First-principles data

UOF in P4/nmm was studied in DFT (r2SCAN), where its formation energy equals -3.57 eV atom⁻¹.

AuOBr in Cmme was studied in r2SCAN+D4, where its theoretical difference between the minimum direct gap and the fundamental band gap of the freestanding monolayer equals 0.00 eV, its ionisation energy of a free-standing layer equals 7.12 eV, its vacuum-level shift from one side of a freestanding layer to the other equals 0.00 eV, its theoretical band gap increase from bulk to freestanding monolayer equals 0.41 eV and its net sheet magnetisation of a free-standing layer equals 0 μB per nm².

CrS₂ in Pnnm was studied in DFT-PBE, where its net spin moment equals 0.67 Bohr magnetons per atom.

Ra4TiSi3O12 in Pm was studied in hybrid DFT (HSE06), where its theoretical band gap equals 5.70 eV.

CaY₃ON₃ in P4/mmm was studied in DFT (r2SCAN), where its theoretical band gap equals 0.80 eV.

Y₂Rh₃Ge₅ in Ibam was studied in DFT (r2SCAN) (remark: the magnetic order is undecided), where its net spin moment equals 0.01 Bohr magnetons per atom.

CdAl₄Sb₄S in R3m was studied in r2SCAN+rVV10, where its formation energy equals -0.36 eV atom⁻¹.

Within r2SCAN+rVV10, LiO3 in Imm2 is found to have an elastic shear modulus of 29.1 GPa and an E of 72.7 GPa.

Cr₂F₅ in C2/c was studied in r2SCAN+rVV10, where its formation energy equals -2.94 eV atom⁻¹.

Within hybrid DFT (HSE06), Ta2O2Cl5 in C2/m is found to have a theoretical minimum direct band gap of 1.99 eV.

Within r2SCAN+U, FeCr(BO₃)₂ in R3̄ is found to have a highest magnetic moment on any atom of 4.06 μ_B, a spontaneous magnetization of 0.26 T and an energy advantage of parallel spin alignment over the best alternative arrangement of -58 meV per magnetic atom.

Within DFT (r2SCAN), Fe₃NiAs₄ in Pmc2₁ is found to have a highest magnetic moment on any atom of 2.12 μ_B, a spontaneous magnetization of 0.00 T, a spin polarization ratio at the Fermi energy (absolute value) of 0.0 % and an energy advantage of parallel spin alignment over the best alternative arrangement of -114 meV per magnetic atom.

MnNi₆Ge in Fm3̄m was studied in DFT (r2SCAN), where its calculated density equals 8.96 g cm⁻³, its formation energy with respect to competing phases equals 26 meV/atom, its atomization energy per atom equals 4.58 eV atom⁻¹ and its DOS(E_F) equals 0.53 per eV per atom.

Within hybrid DFT (HSE06), FeSe in P4/nmm is found to have a theoretical band gap of 1.65 eV.

Cs₂CuHg₂O₄ in C2/c was studied in r2SCAN+rVV10, where its V/N equals 20.7 Å3/atom.

Within DFT (r2SCAN), HfReNi₂B₂ in P6₂22 is found to have a V/N of 11.0 Å3/atom.

pyrochlore-type NiF₃ was studied in r2SCAN+U, where its calculated density equals 3.20 g cm⁻³, its formation energy with respect to competing phases equals 46 meV/atom and its DOS(E_F) equals 0.25 per eV per atom.

Within DFT (r2SCAN), Lu₄P₂S₃ in Cm is found to have an elastic shear modulus of 48 GPa and an E of 116 GPa.

Cs₂KScBr₆ in I4/m was studied in G₀W₀@r2SCAN, where its smallest direct quasiparticle gap from G0W0 on top of r2SCAN equals 6.48 eV and its r2SCAN-based G0W0 direct–fundamental gap difference equals 0.00 eV.

Within DFT (r2SCAN), CaMgMnN₂ in P3̄m1 is found to have a formation energy of -0.85 eV atom⁻¹.

Within r2SCAN+rVV10, La₂Ni₅C₃ in P4/mbm is found to have a V/N of 13.6 Å3/atom. In experiments on it, the volume is 13.98 Å³/atom (diffraction).

Within DFT (r2SCAN), Cr2Be3Si in Cmcm (no spin) is found to have a V/N of 9.4 Å3/atom.

Fe8Rh3Al in Imm2 was studied in DFT (r2SCAN), where its formation energy with respect to competing phases equals 36 meV/atom, its atomization energy per atom equals 5.04 eV atom⁻¹ and its DOS(E_F) equals 0.40 per eV per atom.

Within DFT-PBE, Co₂SbAs₅ in C2/m is found to have a theoretical band gap of 0.00 eV.

LiTlAlF5 in Cc was studied in DFT (r2SCAN), where its calculated density equals 5.06 g cm⁻³, its formation energy with respect to competing phases equals 41 meV/atom and its atomization energy per atom equals 4.66 eV atom⁻¹.

Mg₂C in Fm3̄m was studied in DD-r2SCANH, where its DD-r2SCANH minimum direct gap minus fundamental gap equals 0.92 eV.

Na3MgHP2O8 in P-1 was studied in hybrid DFT (HSE06), where its theoretical band gap equals 6.86 eV.

Within r2SCAN+rVV10, MgBe2P2 in P-3m1 is found to have a calculated density of 2.44 g cm⁻³, a formation energy with respect to competing phases of -89 meV/atom and an atomization energy per atom of 3.92 eV atom⁻¹.

Within DFT (r2SCAN), NaNO3 in P63/mmc is found to have a net spin moment of 0.00 Bohr magnetons per atom.

Within DFT (r2SCAN), Cu₂Nb₃S₆ in Cm is found to have a formation energy of -1.08 eV atom⁻¹.

Within hybrid DFT (HSE06), LiMgBN2 in R3m is found to have a theoretical minimum direct band gap of 4.19 eV.

YOBr in P4/nmm (start: r²SCAN) was studied in G₀W₀@r2SCAN, where its smallest direct quasiparticle gap from G0W0 on top of r2SCAN equals 6.76 eV and its r2SCAN-based G0W0 direct–fundamental gap difference equals 0.00 eV.